Calculated properties

We ran PBE+D3(BJ) on the bismuth vanadium sulfide BiVS₄ [P2/m, #10] (+3% (100) biaxial strain) and found that its calculated energy band gap is 0.0 eV.
When GaP [R-3m] (+3.6% biaxial strain in the (0001) plane) is calculated with GW (G₀W₀@PBE), the calculated energy band gap is 1.2 eV. In experiments on unstrained GaP (F-43m), the band gap is 2.26 eV (300 K).
When Ti2VMn2Zn3 [Amm2] (+3% biaxial strain in the (001) plane, other dimensions held) is calculated with PBEsol (remark: doubtful), the calculated energy band gap is 0.0 eV.
We ran HSE06@PBE on GeSiO₄ [P321, #150] (at 3 GPa) and found that its calculated energy band gap is 6.0 eV.
We ran HSE06 on Ge₇Si₃ [R3m, #160] (uniaxial strain ε = +1.5% along [0001]) and found that its calculated energy band gap is 0.9 eV.
We ran HSE06 on LiSbCr₄O₈ [Imm2, #44] and found that its calculated energy band gap is 2.5 eV.
When the zirconium chloride ZrCl [P6₃mc, #186] is calculated with r2SCAN, the calculated energy band gap is 0.0 eV.
We ran LAK on jacobsite (MnFe₂O₄) and found that its calculated energy band gap is 0.0 eV. Experimentally, MnFe2O4 (Fd-3m) has an optical gap of 1.5 eV (nanostructure, 6 nm, diffuse reflectance).
We ran PBE0 on the cadmium mercury zinc selenide CdHgZn₂Se₄ [P3m1, #156] (+2% (0001) biaxial strain) and found that its calculated energy band gap is 1.5 eV.
We ran rev-vdW-DF2 on γ-P₃N₅ and found that its calculated energy band gap is 2.6 eV. In the lab, P3N5 (amorphous) shows an optical gap of 5.1 eV (film, approximate value).
When the titanium molybdenum nitride Ti₅MoN₆ [C2/m, #12] is calculated with PBEsol, the calculated energy band gap is 0.0 eV.
We ran HSE06 on Sb₂S₃ [R3̄m, #166] and found that its calculated energy band gap is 0.6 eV. Experimentally, Sb2S3 (Pnma) has a band gap of 1.78 eV (direct).
When R8 Si [R-3] (-1% biaxial strain in the (0001) plane) is calculated with PW91, the calculated energy band gap is 0.0 eV. Measurements on Si (Fd-3m) find a band gap of 1.14 eV (undoped).
We ran HSE06 on K4Cl3Br [R-3m] (+1% biaxial strain in the (0001) plane) and found that its calculated energy band gap is 5.9 eV.
We ran PBE on the tungsten titanium nitride W₄TiN₅ [I4/m, #87] (at 3 GPa) and found that its calculated energy band gap is 0.0 eV.
We ran PBE0 on PbSiC2 [P3m1] and found that its calculated energy band gap is 2.3 eV.
We ran optB88-vdW on YAg [Pm-3m] and found that its calculated energy band gap is 0.0 eV. In experiments on it, the band gap is 0 eV (B2 (CsCl type), a metal, no gap).
When Cu2In2SeS3 [C2] is calculated with r2SCAN+D3(BJ)-ATM, the calculated energy band gap is 0.3 eV. When CuInSe0.5S1.5 (alloy, I-42d) is measured, the band gap is 1.33 eV (film, 295 K, optical transmission).
We ran GW (G₀W₀@LDA) on tetragonal PbTiO3 [P4mm] (+3% uniaxial strain along [110]) and found that its calculated energy band gap is 3.1 eV.
When Al₂AsSbO₈ [P222, #16] is calculated with LDA, the calculated energy band gap is 2.4 eV.
We ran r2SCAN on LaPbAlNbO₆ [F4̄3m, #216] (-1.5% (001) biaxial strain) and found that its calculated energy band gap is 0.0 eV.
We ran WC on RbOs2O6 [Fd-3m] (-2.25% biaxial strain in the (001) plane, other dimensions held) and found that its calculated energy band gap is 0.0 eV. Experimentally, unstrained RbOs2O6 (Fd-3m) has a band gap of 0 eV (a metal, no gap).
We ran B3LYP on GeSi₂O₆ [C222, #21] and found that its calculated energy band gap is 6.6 eV.
When 4H-SiC [P6₃mc, #186] (-3% (0001) biaxial strain) is calculated with GW (G₀W₀@PBEsol), the calculated energy band gap is 2.8 eV. Measurements on unstrained SiC (4H, P63mc) find a band gap of 3.27 eV (298 K).
When BN [P6̄m2, #187] (-1% (0001) biaxial strain) is calculated with GW (G₀W₀@PBEsol), the calculated energy band gap is 6.0 eV. Experiment gives unstrained BN (P-6m2) an optical gap of 6.04 eV (deep-UV cryogenic micro-photoluminescence of the exciton).
When antifluorite Mg2Ge [Fm-3m] is calculated with GW (G₀W₀@PBE), the calculated energy band gap is 0.6 eV. In the lab, Mg2Ge (Fm-3m) shows a band gap of 0.55 eV (polycrystal, thermal gap, extrapolated to 0 K).
When the hafnium tantalum tungsten carbide HfTa₄W₂C₇ [R3m, #160] (-1.5% (0001) biaxial strain) is calculated with r2SCAN, the calculated energy band gap is 0.0 eV.
We ran PBE0@PBE on the tungsten sulfide WS₂ [P6₃/mmc, #194] and found that its calculated energy band gap is 2.0 eV. In the lab, it shows a band gap of 1.35 eV (2H, single crystal, 300 K, indirect, optical absorption).
When gamma-HAlO₂ [Cmc2₁, #36] (ε_biax = +1.6% in the (010) plane, all other strains zero) is calculated with PBE+D3(BJ), the calculated energy band gap is 5.3 eV.
We ran B3LYP on the scandium nitride ScN [P6₃mc, #186] (cell parameters taken from InN) and found that its calculated energy band gap is 4.4 eV. In the lab, unstrained ScN (Fm-3m) shows a band gap of 0.9 eV.
When the hafnium zirconium selenide HfZrSe₄ [P3̄m1, #164] (+3.6% shear deformation between [11̄00] and [112̄0]) is calculated with PBE+D3(BJ), the calculated energy band gap is 0.0 eV.
We ran vdW-DF-cx on MnAu₂ intermetallic [I4/mmm, #139] (+0.8% (001) biaxial strain) and found that its calculated energy band gap is 0.0 eV.